Simulation summary

With CHGNet 0.3.0 (machine-learned potential), we obtain for ordered Hf0.5Zr0.5N [C2/m] (-1.2% strain applied along the [010] axis) a mean atomic volume of 11.9 A^3/atom. Calculations on Rb3NbSe4 [I-42m] (under an applied pressure of 1.5 GPa) with PBE yield a change in cell volume of -8.896 %. Calculations on SbBN2 [P-6m2] (on the lattice of AlBN2) with rVV10 (remark: without LO-TO splitting) yield a top zone-centre optical mode of 1560 cm-1. Calculations on ordered AlP0.5As0.5 [R3m] (under biaxial strain of -2.4% in the (0001) plane) with GFN1-xTB (tight binding) yield a lowest optical-branch frequency at the BZ center (negative for an imaginary mode) of 62.14 cm-1. Calculations on CsRbHfCl6 [F-43m] with PBE yield a mean atomic volume of 32.9 A^3/atom. With PBE+rVV10L, we obtain for Pb3ZrTi2O9 [Cm] a harmonic average of the effective mass of holes over crystal directions of 0.512 mₑ. Calculations on a sheet of SnBiSbTe4 (biaxial in-plane strain ε = +2%) with PBE yield a calculated band gap of 0.53 eV. Calculations on B1 caesium chloride with PBE+D3 yield a mean atomic volume of 45.6 A^3/atom. In experiments on it, the volume is 43.24 Å³/atom (diffraction).